Crystal & Symmetry & System & Method & Remark & Result & expt. \\
\hline
perovskite KO$_{3}$Ta & - & under an applied pressure of 4 GPa & HSE03 & - & calculated E$_{gap}$ 3.31 eV & KO3Ta (perovskite, Pm-3m) at ambient pressure: band gap 3.5 eV \\
GeNi$_{3}$Si$_{2}$Ti$_{3}$ & P-6, #174 & - & PW91 & - & ΔH$_{f}$ -0.75 eV atom⁻¹ & - \\
Mo$_{2}$P$_{4}$TaW & Pmm2, #25 & +1.6% equibiaxial strain in (001) & revPBE+SOC & - & density of states N(E) averaged over approximately E$_{F}$ ± 0.2 eV 0.390 states/eV per atom & - \\
AuCl$_{4}$In & C2/m, #12 & - & LDA (VWN) & - & electron effective mass 0.41 m₀ & - \\
AlCoZn & F-43m, #216 & - & PBEsol & - & K$_{0}$ 121 GPa & - \\
CoNiO$_{2}$ & P2/m, #10 & +2.4% biaxial strain in (001), no Poisson relaxation & rigid-ion Morse (force field) & doubtful: it relaxed to a cell whose proportions differ from the given one's by over 8% & strain energy 12.48 meV per atom; ⟨σ$_{∥}$⟩ (tension positive) 8.236 GPa & - \\
Bi$_{4}$GeSe$_{8}$Sn & C2/m, #12 & - & GFN1-xTB (tight binding) & - & minimum optical phonon frequency ω$_{min}$ at the Γ point (imaginary modes negative) -182.5 cm-1 & - \\
α-AlLiO$_{2}$ & R-3m, #166 & -0.5% equibiaxial strain in (0001) & WC & - & V/N 8.1 Å³ per atom & unstrained AlLiO2 (P41212): volume 10.43 Å³/atom (345 K, diffraction) \\
CrNbS2O10 & P4 & - & AM05 & - & ΔH$_{f}$ -1.68 eV atom⁻¹ & - \\
BiNbTe4 & Imma & -0.5% biaxial strain in the (010) plane & r2SCAN & - & longest center-to-vertex distance in the Te coordination polyhedron 3.374 Å; strain along the (010) plane normal 0.632 % & - \\
Cu$_{3}$SeTaTe$_{3}$ & R3m, #160 & - & PBE+SOC & - & calculated smallest direct gap 1.512 eV & - \\
Te & Pmc2$_{1}$, #26 & - & r²SCAN+rVV10 & - & V/N 32.7 Å³ per atom & Te (P3221): volume 33.77 Å³/atom (diffraction) \\
Pb2NbZrO6 & Fm-3m & - & PBEsol & - & calculated E$_{gap}$ 0.00 eV & - \\
AlIn$_{5}$N$_{6}$ & P-4m2, #115 & +1.5% equibiaxial strain in (001) & GFN1-xTB (tight binding) & - & strain energy 2.403 meV per atom; ⟨σ$_{∥}$⟩ (tension positive) 1.566 GPa & - \\
rock-salt AgF & Fm-3m & +1% biaxial strain in the (110) plane & r2SCAN & doubtful & density of states N(E) averaged over approximately E$_{F}$ ± 0.2 eV 0.093 states/eV per atom & - \\
GeHfO$_{6}$Ta & Imm2, #44 & under an applied pressure of 15 GPa & LAK & - & density of states N(E) averaged over approximately E$_{F}$ ± 0.2 eV 0.094 states/eV per atom & - \\
AlN & Fm-3m, #225 & - & PBE & - & energy difference ΔE with respect to the P63/mmc phase 56.77 meV per atom & - \\
ordered Sc$_{0.5}$Al$_{0.5}$N & P4/mmm, #123 & uniaxial strain ε = +1% along [100] & RPBE & without LO-TO splitting & ω$_{max}$(Γ) 608 cm-1 & - \\
HfN$_{4}$Ti$_{2}$Zr & Cmmm, #65 & - & PW91 & - & ΔH$_{f}$ -1.74 eV atom⁻¹ & - \\
AlBN$_{2}$ & R3, #146 & - & LDA & - & electron effective mass 0.47 m₀ & - \\
ordered Cd$_{0.25}$Zn$_{0.75}$Te & P-43m, #215 & - & PBEsol & - & Hill shear modulus 20.37 GPa; Hill-averaged Young's modulus 53.50 GPa; c$_{11}$ 65.03 GPa; c$_{12}$ 39.11 GPa; c$_{44}$ 27.58 GPa & - \\
Ta5NbC3 & Cm & - & PBEsol & - & density of states N(E) averaged over approximately E$_{F}$ ± 0.2 eV 0.242 states/eV per atom & - \\
ordered Ge$_{0.125}$Sn$_{0.875}$ & P-43m, #215 & uniaxial strain ε = -1.6% along [110] & SCAN & - & calculated E$_{gap}$ 0.00 eV & - \\
ordered Hf$_{0.5}$Zr$_{0.5}$O$_{2}$ & C2/m, #12 & - & PET-OMat-S (machine-learned potential) & - & minimum optical phonon frequency ω$_{min}$ at the Γ point (imaginary modes negative) 68.06 cm-1 & - \\